DFT results

## Y3LaO6 (space group R3, no. 146)
MACE-MPA-0 (machine-learned potential) results
energy of formation: -3.64 eV per atom

## Li2ZnO2 (space group P2_1/c, no. 14)
MACE-MPA-0 (machine-learned potential) results
energy of formation: -1.71 eV per atom

## Ge3S2Se (space group P-3m1, no. 164)
LDA results
energy of formation: -0.30 eV per atom

## ZrNb3Si2C6 (space group P3m1, no. 156)
PBEsol results
remark: doubtful: it includes the strain energy of another functional's geometry
energy of formation: 0.02 eV per atom

## TaMoTe4, sheet
MS2 results
remark: doubtful: it includes the strain energy of another functional's geometry
energy of formation: -0.30 eV per atom

## C54 TiGe2 (space group Fddd, no. 70)
PBE results
energy of formation: -0.42 eV per atom

## TiVCN (space group R3m)
rev-vdW-DF2 results
energy of formation: -1.17 eV per atom

## Eu7TaSi4 (space group Pmn21)
PBE+U results
energy of formation: -0.29 eV per atom

## Cd2AsCl (space group R3m, no. 160)
r2SCAN+D3(BJ) results
energy of formation: -0.48 eV per atom

## TaReSe3Te (space group P3m1, no. 156)
PBEsol results
remark: doubtful: it includes the strain energy of another functional's geometry
energy of formation: -0.34 eV per atom

## Mn3Fe5 (space group Cmm2, no. 35)
PBEsol results
energy of formation: 0.05 eV per atom

## HfZrNb2N4 (space group Pmm2)
SCAN results
remark: doubtful: it includes the strain energy of another functional's geometry
energy of formation: -1.55 eV per atom

## CdPbTe2 (space group P3m1, no. 156)
r2SCAN+D3(BJ) results
remark: doubtful: it includes the strain energy of another functional's geometry
energy of formation: -0.36 eV per atom

## cubic HfO2 (space group Fm-3m, no. 225)
PBEsol results
energy of formation: -3.56 eV per atom
observed: HfO2 (monoclinic, P21/c): formation enthalpy = -1144.7 kJ/mol (298 K)

## RbLiTa2O6 (space group R32, no. 155)
SevenNet-l3i5 (machine-learned potential) results
energy of formation: -2.56 eV per atom

## B2Al2P3As (space group Amm2, no. 38)
PBEsol results
energy of formation: -0.18 eV per atom

## C7Sn (space group P3m1, no. 156)
revPBE results
remark: doubtful: it includes the strain energy of another functional's geometry
energy of formation: 0.90 eV per atom

## K3TaNb2O9 (space group Cm)
MACE-MPA-0 (machine-learned potential) results
energy of formation: -2.67 eV per atom

## AgAlSSe (space group R3m)
LAK results
remark: doubtful: it includes the strain energy of another functional's geometry
energy of formation: -0.68 eV per atom

## Ba2ZrSnO6 (space group Fm-3m, no. 225)
PBEsol results
energy of formation: -2.88 eV per atom

## Sr2NbAuO6 (space group Fm-3m, no. 225)
PBE results
energy of formation: -2.05 eV per atom

## ScGaN2 (space group R-3m, no. 166)
PBE results
energy of formation: -0.93 eV per atom

## ZrN (space group P6_3/mmc, no. 194)
SCAN results
energy of formation: -1.96 eV per atom
observed: ZrN (Fm-3m): formation enthalpy = -367.8 kJ/mol (powder, combustion calorimetry)

## AgCuIn (space group R3m, no. 160)
PET-OMAD-S (machine-learned potential) results
energy of formation: 0.13 eV per atom

## HgSnSTe (space group Amm2, no. 38)
MS2 results
remark: doubtful: it includes the strain energy of another functional's geometry
energy of formation: -0.16 eV per atom

## PbAuOF (space group P4/nmm, no. 129)
SevenNet-l3i5 (machine-learned potential) results
energy of formation: -0.84 eV per atom

## Al4PAs3 (space group Amm2, no. 38)
r2SCAN results
energy of formation: -0.66 eV per atom

## ScPb2BiO6 (space group Imm2)
MACE-MPA-0+D3(BJ) (machine-learned potential) results
energy of formation: -1.84 eV per atom

## HfNb2N3 (space group P-3m1, no. 164)
PBEsol results
remark: doubtful: it includes the strain energy of another functional's geometry
energy of formation: -1.64 eV per atom

## BaSrZrNbO6 (space group F-43m, no. 216)
PBE results
energy of formation: -3.03 eV per atom

## V4In2BO (space group P-3m1, no. 164)
PBEsol results
energy of formation: -0.55 eV per atom

## MgHgTe2 (space group R3m, no. 160)
BLYP results
energy of formation: -0.65 eV per atom